Cr2Te (space group Cmcm, no. 63) was studied in PBEsol (remark: doubtful), where its volume equals 18.3 Å³/atom.

Na3ClI2 (space group Imm2, no. 44) was studied in PBEsol, where its volume equals 38.3 Å³/atom.

Within PBEsol, Sr4AuCd3 (space group Pmm2) (remark: doubtful: it relaxed to a cell whose proportions differ from the given one's by over 8%) is found to have a volume of 32.4 Å³/atom.

Within SevenNet-l3i5 (machine-learned potential), Rh2USi2 (space group Fmmm, no. 69) is found to have a volume of 16.3 Å³/atom. Experimentally, Rh2USi2 (I4/mmm) has a volume of 16.10 Å³/atom (diffraction).

Within rev-vdW-DF2, NdOBiS2 (space group P4/nmm) is found to have a volume of 21.8 Å³/atom.

tantalum nitride (TaN) (space group P-62m, no. 189) (uniaxially strained by +1% along [1-100]) was studied in r2SCAN, where its volume equals 11.5 Å³/atom. When unstrained TaN (P-62m) is measured, the volume is 11.34 Å³/atom (diffraction).

Within MS2, Bi2Ca5O2 (space group P4/mmm, no. 123) is found to have a volume of 24.0 Å³/atom.

Within HSE06, Ca2CuO3 (space group Immm) (at 10 GPa) is found to have a volume of 11.6 Å³/atom. When Ca2CuO3 (Immm) at ambient pressure is measured, the volume is 12.56 Å³/atom (diffraction).

NiGe4 (space group P3121, no. 152) was studied in PBEsol, where its volume equals 16.4 Å³/atom.

NiNbGe (space group Pnma, no. 62) was studied in PBEsol, where its volume equals 13.9 Å³/atom.

Within HSE06, Nb5C4N (space group R-3m, no. 166) (external pressure of 2.5 GPa) is found to have a volume of 10.9 Å³/atom.

Ni8AuAgSn2 (space group P3m1) was studied in MACE-MPA-0 (machine-learned potential), where its volume equals 13.5 Å³/atom.

Within LDA, IrMnMoGe (space group F-43m, no. 216) (uniaxially strained by +1% along [001]) is found to have a volume of 13.4 Å³/atom.

Ga2Si4O11 (space group P-1, no. 2) was studied in MACE-MPA-0+D3(BJ) (machine-learned potential), where its volume equals 13.8 Å³/atom.

kesterite-type CZTSe (uniaxially strained by -3% along [100]) was studied in r2SCAN, where its volume equals 23.0 Å³/atom. As measured, unstrained Cu2ZnSnSe4 (I-42m) has a volume of 22.93 Å³/atom (diffraction).

Within SevenNet-0 (machine-learned potential), C15b Laves phase Ni4MgCa is found to have a volume of 14.3 Å³/atom.

Within GFN1-xTB (tight binding), GeBi2Te4 (space group R-3m, no. 166) (uniaxially strained by -3.6% along [11-20]) is found to have a volume of 28.1 Å³/atom. As measured, unstrained GeBi2Te4 (R-3m) has a volume of 29.61 Å³/atom (diffraction).

Cu2AuGeTe4 (space group I-42m, no. 121) (+1% (001) biaxial strain) was studied in PBEsol, where its volume equals 27.0 Å³/atom.

V2Ti2C3 (space group R3m, no. 160) (external pressure of 3 GPa) was studied in PBEsol, where its volume equals 10.2 Å³/atom.

Within HSE06, AcLi2NaP2 (space group P-3m1, no. 164) (uniaxially strained by -0.8% along [0001]) is found to have a volume of 20.0 Å³/atom.

Ta4TiNbFe2 (space group P4/mmm) was studied in r2SCAN, where its volume equals 16.0 Å³/atom.

Within PBEsol, ordered EuRhAl4Si0.5Ge1.5 (space group I4mm, no. 107) (external pressure of 16 GPa) is found to have a volume of 15.9 Å³/atom.

Within PBEsol, ordered Al0.5Ga0.5NbO4 (space group Cm, no. 8) is found to have a volume of 12.1 Å³/atom.

PbCu2O3 (space group Pmmn) was studied in r2SCAN, where its volume equals 14.4 Å³/atom.